{"compound": "hafnium titanium niobium nitride (HfTiNbN3)", "space_group": "No. 164", "system": "uniaxial strain ε = -1.5% along [0001]", "method": "DFT-PBEsol", "V/N [Å3/atom]": 10.4}
{"compound": "thorium iridium silicide (ThIr2Si2)", "space_group": "No. 129", "system": "+3% biaxial strain parallel to (001), zero out-of-plane strain", "method": "DFT-PBEsol", "near-Fermi-level density of states (DOS, window half-width ≈ 0.2 eV) [states/eV per atom]": 0.531, "elastic strain energy [meV atom⁻¹]": 40.54, "average in-plane stress (tensile positive) [GPa]": 11.77}
{"compound": "tantalum tungsten carbide (Ta3WC4)", "space_group": "No. 12", "system": "C2/m configuration, 46% heteroatomic pairs", "method": "DFT (LDA)", "heat of formation [eV/atom]": -0.46}
{"compound": "cesium rubidium iodide (CsRbI2)", "space_group": "No. 164", "method": "DFT-r2SCAN", "lowest optical-branch frequency at the BZ center (negative for an imaginary mode) [cm^-1]": 45.17}
{"compound": "Pd2GeSi", "space_group": "P4/mmm", "method": "DFT-PBE", "remark": "doubtful", "Fermi velocity averaged over the Fermi surface [10⁵ m/s]": 6.363}
{"compound": "calcium carbonate", "space_group": "No. 62", "system": "under biaxial strain of +2% in the (010) plane", "method": "DFT-PBE", "m_e* [m₀]": 1.40}
{"compound": "Ga4PSb2As", "space_group": "Pm", "method": "PBEsol+D3(BJ)", "remark": "doubtful: the gap is so narrow that the bands may be inverted", "hole conductivity effective mass (directional harmonic mean) [m₀]": 0.239}
{"compound": "Ge5Si", "space_group": "No. 44", "system": "under biaxial strain of +1.5% in the (001) plane", "method": "optB86b-vdW", "V/N [Å3/atom]": 23.6}
{"compound": "Ti3Sb", "space_group": "Pm-3n", "system": "-3% uniaxial strain along [110], other dimensions held", "method": "PET-OMAD-S (machine-learned potential)", "elastic strain energy [meV atom⁻¹]": 7.994, "σ_uniaxial (tensile > 0) [GPa]": -5.199}
{"compound": "CdZnSSe", "space_group": "No. 25", "method": "DFT-PBEsol", "V/N [Å3/atom]": 23.5}
{"compound": "La2FeAlO6", "space_group": "Pmmm", "method": "rev-vdW-DF2", "mass per unit volume [g/cm^3]": 6.880, "avg. NN distance r_NN [Å]": 2.051, "lattice parameter a [Å]": 3.781, "b-axis length [Å]": 3.811, "c-axis lattice parameter [Å]": 7.649, "avg. NN distance at the La site (4 neighbors) [Å]": 2.683}
{"compound": "PtNi3Si4", "space_group": "Pm", "system": "+0.75% biaxial strain in the (001) plane", "method": "DFT-r2SCAN", "near-Fermi-level density of states (DOS, window half-width ≈ 0.2 eV) [states/eV per atom]": 0.253, "elastic strain energy [meV atom⁻¹]": 1.332, "average in-plane stress (tensile positive) [GPa]": 2.306}
{"compound": "SnSi4C5", "space_group": "No. 119", "method": "PET-OMat-S (machine-learned potential)", "G_VRH [GPa]": 151.1, "isotropic Young's modulus in the Voigt–Reuss–Hill (VRH) scheme [GPa]": 356.7, "C11 [GPa]": 420.2, "C12 [GPa]": 21.87, "C13 [GPa]": 114.3, "C33 [GPa]": 331.4}
{"compound": "lutetium indium gallium oxide (LuIn2GaO6)", "space_group": "No. 146", "method": "SevenNet-l3i5 (machine-learned potential)", "lowest optical-branch frequency at the BZ center (negative for an imaginary mode) [cm^-1]": 116.7}
{"compound": "Ti2V2WMo intermetallic", "space_group": "No. 12", "method": "DFT-PBE", "compression modulus [GPa]": 178}
{"compound": "In2Al5As5Sb2", "space_group": "No. 160", "system": "under biaxial strain of -2% in the (0001) plane", "method": "PET-OMat-S (machine-learned potential)", "elastic strain energy [meV atom⁻¹]": 8.162, "average in-plane stress (tensile positive) [GPa]": -2.496}
{"compound": "cubic potassium hexachlorostannate(IV)", "method": "DFT-PBEsol", "m_e* [m₀]": 0.44}
{"compound": "tin magnesium telluride (SnMgTe2)", "space_group": "No. 187", "system": "at 4 gigapascals", "method": "DFT (LDA)", "calculated electronic band gap [eV]": 0.00}
{"compound": "Se5Te", "space_group": "No. 5", "system": "under biaxial strain of -1.5% in the (010) plane", "method": "SevenNet-l3i5+D3(BJ) (machine-learned potential)", "elastic strain energy [meV atom⁻¹]": 1.746, "average in-plane stress (tensile positive) [GPa]": -0.709}
{"compound": "tungsten molybdenum nitride (WMoN2)", "space_group": "No. 164", "system": "uniaxial strain ε = +0.5% along [0001]", "method": "revPBE", "near-Fermi-level density of states (DOS, window half-width ≈ 0.2 eV) [states/eV per atom]": 0.455, "Fermi velocity averaged over the Fermi surface [10⁵ m/s]": 7.202}
{"compound": "zirconium tungsten carbide (ZrWC2)", "space_group": "No. 123", "method": "DFT-r2SCAN", "compression modulus [GPa]": 300}
{"compound": "BSbGaAl2As5", "space_group": "No. 160", "method": "PET-OMat-S (machine-learned potential)", "lowest optical-branch frequency at the BZ center (negative for an imaginary mode) [cm^-1]": 14.52}
{"compound": "tungsten niobium sulfide (WNbS4)", "space_group": "No. 187", "system": "under biaxial strain of -1% in the (0001) plane", "method": "PBE+D3(BJ)", "lattice parameter a [Å]": 3.192, "c-axis lattice parameter [Å]": 12.01, "mass per unit volume [g/cm^3]": 6.343, "avg. NN distance r_NN [Å]": 2.428, "minimum first-shell distance around Nb [Å]": 2.442, "maximum distance from Nb to its first-shell neighbors [Å]": 2.442}
{"compound": "MgPbGe2N4", "space_group": "No. 8", "system": "at 4 gigapascals", "method": "PBE0@PBE", "calculated electronic band gap [eV]": 2.62}
{"compound": "SiGe", "space_group": "No. 40", "system": "shear strain of +3% between the [001] and [010] directions", "method": "MACE-MPA-0 (machine-learned potential)", "lowest optical-branch frequency at the BZ center (negative for an imaginary mode) [cm^-1]": 83.39}
{"compound": "clinoenstatite-type magnesium metagermanate", "method": "DFT-PBEsol", "lattice parameter a [Å]": 9.620, "b-axis length [Å]": 8.951, "c-axis lattice parameter [Å]": 5.179, "mass per unit volume [g/cm^3]": 4.396, "avg. NN distance r_NN [Å]": 1.806, "β (conventional cell) [°]": 100.8, "expt.": "a = 9.604, b = 8.937, c = 5.16 Å (298 K, X-ray powder diffraction, on the paper's own axes); MgGeO3 (ilmenite, R-3): density = 4.97 g/cm³"}
{"compound": "LaTi2RuO6", "space_group": "Cm", "method": "SevenNet-l3i5 (machine-learned potential)", "remark": "doubtful", "lowest optical-branch frequency at the BZ center (negative for an imaginary mode) [cm^-1]": -177.4}
{"compound": "niobium(IV) selenide", "system": "2D slab", "method": "DFT-PBEsol", "lattice parameter a [Å]": 3.421, "avg. NN distance r_NN [Å]": 2.588, "out-of-plane distance between the outermost atoms [Å]": 3.343}
{"compound": "GeCrTe3", "system": "2D slab, +2.4% equibiaxial in-plane strain", "method": "DFT-PBE", "avg. NN distance r_NN [Å]": 2.637, "out-of-plane distance between the outermost atoms [Å]": 3.364, "minimum first-shell distance around Ge [Å]": 2.415, "maximum distance from Ge to its first-shell neighbors [Å]": 2.657}
{"compound": "TaNbCN", "space_group": "No. 186", "system": "under biaxial strain of +1.6% in the (0001) plane", "method": "DFT-PBEsol", "strain component in the direction normal to (0001) [%]": -1.032}
{"compound": "SnGeSSe", "space_group": "R3m", "method": "PET-OMAD-S (machine-learned potential)", "compression modulus [GPa]": 46}
{"compound": "molybdenum tungsten oxide (MoWO5)", "space_group": "No. 38", "system": "keeping the TiWO5 lattice", "method": "DFT-PBE", "calculated electronic band gap [eV]": 0.00}